Simulation summary

a PdPt3(101) slab (I4/mmm, no. 139) was studied in r2SCAN, where its specific surface energy equals 1.96 J m-2.
MgRh2Sb (Fm-3m, no. 225) was studied in r2SCAN+rVV10, where its mass density equals 9.40 g/cc, its decomposition energy ΔEd (compound minus competing phases) equals 63 meV atom⁻¹, its cohesive energy Ec equals 4.61 eV per atom and its DOS at the Fermi level equals 0.54 per eV per atom.
a Ca2Mn(PO4)2·2H2O(110) slab (P-1, no. 2) was studied in r2SCAN+U+rVV10, where its specific surface energy equals 0.64 J m-2.
Within r2SCAN, AcPtI (P-3m1) is found to have a net magnetic moment μ of 0.00 μ_B/atom.
Within r2SCAN+rVV10, EuZn5 (P6/mmm, no. 191) is found to have a V/N of 17.2 A^3/atom. Experiment gives it a volume of 18.40 Å³/atom (diffraction).
BeCdSi2As4 (I-4) was studied in evGW0, where its calculated bandgap energy equals 2.01 eV.
Within r2SCAN, a dilute Cu impurity in YZr4N6 (Cmcm, no. 63) is found to have a ΔH_sol(Cu) of 1.46 eV, a solution enthalpy ΔH_sol of Cu at the solid solubility limit of 1.46 eV, a ΔV per Cu atom of 3.6 Å^3 and a heat of solution at saturation minus that from the element of 0.00 eV.
Within r2SCAN, the (10-1) surface of Mg16Hf7TaO32 (C2/m) is found to have a specific surface energy of 1.05 J m-2.
Within r2SCAN, Sr7RhRu8F48 (P1, no. 1) is found to have a formation energy per atom of -2.72 eV per atom.
Within HSE06, NaHgAsO4 (Cmcm, no. 63) is found to have a calculated bandgap energy of 2.95 eV.
Within the study of adsorption in HSE06 (starting from r2SCAN's structures), a MgCrO4(011) slab (Cmcm, no. 63) is found to have a H adsorption energy (HSE06) of -1.01 eV.
a Sc6Ga2N(111) slab (Fm-3m, no. 225) was studied in r2SCAN, where its electron work function equals 3.76 eV.
an alpha-NaCoPO4(210) slab was studied in HSE06, as a correction to r2SCAN+rVV10, where its HSE06 ionization potential equals 6.44 eV and its electron affinity χ calculated with HSE06 equals 1.51 eV.
Within r2SCAN+rVV10, a Sc5Ge3(0001) slab (P63/mcm, no. 193) is found to have a specific surface energy of 1.54 J m-2.
Within r2SCAN, CaCuBi (P63/mmc, no. 194) is found to have a bulk modulus of 51 GPa.
GdScO3 (Pnma, no. 62) was studied in r2SCAN, where its fully quasi-harmonic mean linear thermal expansivity at T = 300 K computed with r2SCAN equals 7.9 ppm/K and its degree of cancellation of the positive thermal expansivity contribution by negative-γ phonon modes at T = 300 K (r2SCAN meta-GGA) equals 0.00 %. When it is measured, the linear thermal expansion coefficient is 10.9 10⁻⁶/K (orthorhombic perovskite, single crystal).